La2AlPb (Amm2) by MACE-MPA-0 (machine-learned potential) (remark: without LO-TO splitting) → highest Γ-point phonon frequency 201 cm^-1
CoBi2O6 (P-31m) by HSE (remark: without LO-TO splitting) → highest Γ-point phonon frequency 588 cm^-1
HfMo2SiC4 (P3m1) by SevenNet-l3i5 (machine-learned potential) (remark: doubtful: it relaxed to a cell whose proportions differ from the given one's by over 8%; without LO-TO splitting) → highest Γ-point phonon frequency 898 cm^-1
NbAs (I41md) by r²SCAN (remark: without LO-TO splitting) → highest Γ-point phonon frequency 268 cm^-1; vs measured: highest zone-centre phonon = 268 cm⁻¹ (at room temperature, by Raman spectroscopy, on a single crystal)
Rb₂SrCd₂S₄ (C2/m, no. 12), +2% biaxial strain in the (001) plane, other dimensions held by r²SCAN (remark: without LO-TO splitting) → highest Γ-point phonon frequency 287 cm^-1
SnB2TiS6 (R-3) by HSE (remark: without LO-TO splitting) → highest Γ-point phonon frequency 831 cm^-1
2H-WTe₂ (P6₃/mmc, no. 194), +2.4% biaxial strain in the (0001) plane by rVV10 (remark: without LO-TO splitting) → highest Γ-point phonon frequency 225 cm^-1
Al₂BP₂As (P3m1, no. 156) by GGA-PBEsol (remark: without LO-TO splitting) → highest Γ-point phonon frequency 694 cm^-1
Ta₅V (P4/mmm, no. 123), +3% uniaxial strain along [110] by PET-OMat-S (machine-learned potential) (remark: without LO-TO splitting) → highest Γ-point phonon frequency 194 cm^-1
WPt5 (P-62m) by GGA-PBEsol (remark: without LO-TO splitting) → highest Γ-point phonon frequency 189 cm^-1
Ti₅Ga (Cmmm, no. 65) by HISS (remark: without LO-TO splitting) → highest Γ-point phonon frequency 285 cm^-1
ordered AlAs₀.₂Sb₀.₈ (R3m, no. 160) by GGA-PBEsol (remark: without LO-TO splitting) → highest Γ-point phonon frequency 353 cm^-1